crystal & space group & case & functional & remark & result & lab value \\
\hline
Ta4NbHf3Ge4 & Amm2 & - & r²SCAN & doubtful: the cell and its end members may not have kept one structure & ΔE_mix vs. I4/mmm HfTaGe and I4/mmm NbTaGe -11.93 meV per atom & - \\
BeRbK3As2 & R3m & - & r²SCAN & - & m_e* 0.29 m_e & - \\
Zn3CdO2SeS & P1 & - & r²SCAN & - & average distance between Se and its 4 nearest neighbours 2.476 Å & - \\
GaTi2O & R3m & - & MACE-MPA-0 (machine-learned potential) & - & frequency of the lowest Γ-point optical mode (negative values denote imaginary frequencies) 104.8 cm⁻¹ & - \\
LiBSiS4 & I-4 & - & PBEsol & without LO-TO splitting & highest Γ-point phonon frequency 664 cm⁻¹ & - \\
Sc2TaTi3Fe6 & I4mm & - & HSE06 & - & DOS near E_F (about ±0.4 eV) 0.176 states/eV per atom; ΔE_mix vs. P4/mmm ScTi2Fe3 and P4/mmm ScTa2Fe3 -3.867 meV per atom & - \\
Rh2CdHg3 & Cmmm & - & PBEsol & - & incompressibility 135 GPa & - \\
Pb2SiGe3 & Cm & 6 GPa & PET-OMat-S (machine-learned potential) & without LO-TO splitting & highest Γ-point phonon frequency 397 cm⁻¹ & - \\
Zn2CoZr3 & P4/mmm & - & PBEsol & not the ground state; doubtful & formation energy per atom -0.3 eV atom⁻¹ & - \\
cubic inverse perovskite Ca3GeO & - & 2 GPa & B3PW91 & - & calculated E_g^dir 0.815 eV & Ca3GeO (Imma): optical gap = 0.8 eV (from a Tauc plot for a direct gap, at room temperature, by diffuse reflectance, on a pressed powder) \\
Pt2Rb2CsFrH4 & Amm2 & - & r²SCAN & - & m_e* 0.46 m_e & - \\
In2NiAgAu2 & C2 & biaxial ε_∥ = +2%, (010) plane & PET-OMat-S (machine-learned potential) & without LO-TO splitting & highest Γ-point phonon frequency 197 cm⁻¹ & - \\
Ga2Al3As4Sb & R3m & - & HSE06 & - & calculated bandgap 1.0 eV & - \\
Zn4HgSe2Te3 & R3m & - & r²SCAN & - & calculated E_g^dir 0.216 eV & - \\
Sn5GeSi3C & Cm & - & PET-MAD-S 1.6 (machine-learned potential) & - & arithmetic mean of the Voigt and Reuss shear moduli 35.52 GPa; Young's modulus (Voigt–Reuss–Hill average) 90.11 GPa; highest Γ-point phonon frequency of the simulation cell 561.0 cm⁻¹; ΔE_mix vs. Imm2 Sn5GeSi4 and Imm2 Sn5GeC4 48.06 meV per atom; Poisson's ratio (Voigt–Reuss–Hill average) 0.269; empirically estimated Vickers hardness 5.363 GPa & - \\
Al2GaB2P5 & Imm2 & fixed GaAl2B2As5 cell & HSE12 & - & calculated E_g^dir 1.771 eV & - \\